Computed values

PET-MAD-S 1.6+D3(BJ) (machine-learned potential) gives ordered In0.5Ga0.5N (Cm) a cell volume per atom of 13 A^3/atom.

r2SCAN predicts that the neutral Bi self-interstitial in Laves phase CsBi2 (Fd-3m) (cell size N_atoms = 24) has a maximum change in position of a host atom of 0.902 Å.

r2SCAN predicts that the neutral S self-interstitial in ordered Cd0.5Zn0.5S (P-4m2) (cell size N_atoms = 32) has a maximum change in position of a host atom of 1.115 Å.

PW91 predicts that a neutral Cu interstitial in NaSbTe2 (R-3m) (28-atom cell) (remark: doubtful) has a net μ_spin per cell of 0.005 μB and a max. atomic spin moment ms of 0.000 μB.

HSE06@PBE predicts that zinc monoarsenide (Pbca) has a calculated VBM–CBM gap of 0.9 eV. In experiments on ZnAs (Pbca), the band gap is 0.9 eV (diffuse reflectance).

r2SCAN+D3(BJ) predicts that a sheet of Sb2S3 (R-3m) (3 layers) has an ionization energy of 5.7 eV.

PBEsol predicts that the (11-20) face of ordered Cd0.5Zn0.5Se (R3m) (film 6.2 angstroms in thickness) has a surface energy σ of 0.4 J/m2.

LAK predicts that titanium aluminium carbide 312 MAX phase has a D(E) averaged from about 0.4 eV below to about 0.4 eV above EF of 0.295 states/eV per atom.